| Compound | Symmetry | System | experiment | Method | Remark | Result |
|---|---|---|---|---|---|---|
| tetragonal Sc3Si2 | P4/mbm, no. 127 | neutral Si vacancy, in the scandium-rich limit, using a cell of 30 atoms | - | HSE | doubtful: it includes the strain energy of another functional's geometry | E_f 0.59 eV |
| cubic K4Ba4Hg4BiSb3 | P-43m, no. 215 | - | - | GGA-PBEsol | - | enthalpy of formation -0.66 eV atom⁻¹ |
| monoclinic In5AlP4As2 | Pm, no. 6 | Ge on the P site (site 3 of 4), 1 out of 16 | - | GGA-PBEsol | doubtful | ΔE_sub 1.37 eV |
| orthorhombic Al2VO5(001) surface | Cmcm, no. 63 | 14.3 Å thick layer | - | r2SCAN-L | - | work function 5.36 eV |
| monoclinic LaY3Co2In2 | Cm, no. 8 | - | - | r²SCAN | - | average distance from La to its 2 nearest neighbors 2.499 Å; average distance from Y to its 2 nearest neighbors 2.692 Å |
| tetragonal VTaO4 | I-4m2, no. 119 | neutral Ta vacancy, 30-atom cell, chemical potentials of the pure elements | - | r2SCAN+D3(BJ) | doubtful: it includes the strain energy of another functional's geometry | E_f 5.80 eV |
| rhombohedral LaPdAuIn(11-20) surface | R3m, no. 160 | 4.7 Å thick layer | - | PET-MAD-S 1.6 (machine-learned potential) | - | surface energy 1.02 J/m² |
| TiNiCu2 | - | slab model of the (010) surface, thickness t ≈ 8 Å (ordered-cell indices) | - | GGA-PBEsol | - | lattice parameter along the a axis 5.067 Å; unit cell dimension b 5.536 Å; mean NN distance 2.398 Å; thickness t measured between outermost atomic centres 5.682 Å |
| Chevrel-phase LaMo6Se8 | - | - | - | GGA-PBEsol | - | DOS near EF (about ±0.4 eV) 0.340 states/eV per atom |
| CrPd9Au2 | P4/mmm | neutral He interstitial, 24-atom cell | - | GGA-PBEsol | not the ground state | largest atomic shift in the host crystal 0.157 Å |
| tetragonal Hf2RhAu3(110) surface | P4mm, no. 99 | 7.4 Å thick layer | - | GGA-PBEsol | - | work function 4.59 eV |
| monoclinic NbPt6Ni2(100) surface | C2/m, no. 12 | 16.5 Å thick layer | - | r²SCAN | - | work function 5.09 eV |
| Y2RhSi3 | P63/mmc | Ca substituting for Y (next to 12 Si), 1 in 8 | - | OFR2 | doubtful: it includes the strain energy of another functional's geometry | ΔE_sub 1.04 eV |
| orthorhombic Sc2Te3(001) surface | Fddd, no. 70 | 18.2 Å thick layer | - | GGA-PBEsol | - | ionization potential 4.73 eV |
| trigonal SnPt2Se6 | P-31m, no. 162 | - | - | rev-vdW-DF2 | - | frequency of the lowest Γ-point optical mode (negative values denote imaginary frequencies) 59.90 cm-1 |
| monoclinic CdHgMgO3 | Cc, no. 9 | - | - | HSE12 | - | calculated E_gap 1.92 eV |
| rhombohedral SnGeSi12 | R3m, no. 160 | - | - | HSE | - | calculated maximum bandgap in the neighbourhood of the Fermi energy 0.401 eV; calculated gap between the highest occupied and lowest unoccupied levels 0.401 eV |
| VMo | Fd-3m | (110) surface, 10.8 Å film | - | mBEEF | - | DOS near EF (about ±0.2 eV) 0.975 states/eV per atom |
| β-CuCNS | P6_3mc, no. 186 | Ni on the Cu site, 1 out of 8 | undoped CuCNS (P63mc): band gap = 3.6 eV | r2SCANh | - | calculated maximum bandgap in the neighbourhood of the Fermi energy 1.670 eV; calculated gap between the highest occupied and lowest unoccupied levels 0.000 eV; total spin magnetic moment of the cell 1 Bohr magnetons; maximum site-projected spin moment 0.787 Bohr magnetons |
| tetragonal LaY2In9 | P4/mmm, no. 123 | Pb on the In site (site 3 of 4), 1 out of 18 | - | r²SCAN | - | ΔE_sub 0.29 eV |
| tetragonal NbNiSi2(100) surface | P4/nmm, no. 129 | 5.3 Å thick layer | - | HSE | - | DOS near EF (about ±0.2 eV) 0.427 states/eV per atom; spin polarization around the Fermi energy 21.81 %; maximum site-projected spin moment 0.623 Bohr magnetons |
| orthorhombic Sr2Au3AgAl4 | C222, no. 21 | Zn on the Al site (site 3 of 3), 1 out of 12 | - | HSE | - | DOS near EF (about ±0.4 eV) 0.409 states/eV per atom |
| tetragonal RhPt2Ni2Al5 | P4/mmm, no. 123 | - | - | r2SCAN+rVV10 | - | DOS near EF (about ±0.2 eV) 0.350 states/eV per atom |
| rhombohedral CoNi2Al2(10-11) surface | R-3m, no. 166 | 9.1 Å thick layer | - | HSE | - | magnetization M 0.47 Bohr magnetons per atom |
| TaNbN2 | Imm2 | (100) surface, 8.7 Å film | - | GGA-PBEsol | - | calculated E_gap 0.00 eV |
| stannite Cu2ZnGeSe4 | I-42m | Ga substituting for Zn, 1 in 4 | - | HSE | doubtful: it includes the strain energy of another functional's geometry | ΔE_sub 1.03 eV |
| FeRhPd | P4/nmm | (110) surface, 5.7 Å film | - | HSE12 | - | DOS near EF (about ±0.2 eV) 0.338 states/eV per atom; spin polarization around the Fermi energy -23.89 %; maximum site-projected spin moment 3.775 Bohr magnetons |
| tetragonal MgLa2CoC | P4/mmm, no. 123 | Fe on the Co site, 1 out of 6 | - | r²SCAN | - | DOS near EF (about ±0.4 eV) 0.626 states/eV per atom |
| monoclinic PtNb2Se6 | C2/m, no. 12 | neutral O in an interstitial position, 27-atom cell, chemical potentials of the pure elements | - | SevenNet-l3i5 (machine-learned potential) | doubtful: it includes the strain energy of another functional's geometry | E_f 0.13 eV |
| La2CoMnO6 | R-3 | (11-20) surface, 5.5 Å film | - | SevenNet-0 (machine-learned potential) | - | surface energy 0.72 J/m² |
| tetragonal CaNi2Ga2(100) surface | P4/nmm, no. 129 | 6.2 Å thick layer | - | WC | - | DOS near EF (about ±0.2 eV) 0.558 states/eV per atom |
| tetragonal Hf2ZnIn(110) surface | P4/mmm, no. 123 | 6.4 Å thick layer | - | MS-PBEl | - | work function 3.75 eV |